Calculated properties

[HSE06] Ra₂PbO₄ (I4/mmm): V/N = 18.5 Å^3/atom
[r²SCAN] Ta₃Co₃Sb₄ (I-43d): V/N = 17.2 Å^3/atom
[r2SCAN+rVV10] CsLiHf2S5 (Cm): V/N = 27.6 Å^3/atom
[r²SCAN] NaCaScF6 (P312): V/N = 14.1 Å^3/atom
[r²SCAN] TaVH₂ (P2/m): V/N = 9.1 Å^3/atom
[r²SCAN] Ba₅SrPtHg₂ (I4mm): V/N = 44.2 Å^3/atom
[r²SCAN] K₂Si₄O₉ (C2): V/N = 16.0 Å^3/atom [lab value: K2Si4O9 (P63/m): volume = 12.00 Å³/atom (diffraction)]
[r²SCAN] CeCo₆Ni₆B₆ (R-3m): V/N = 9.8 Å^3/atom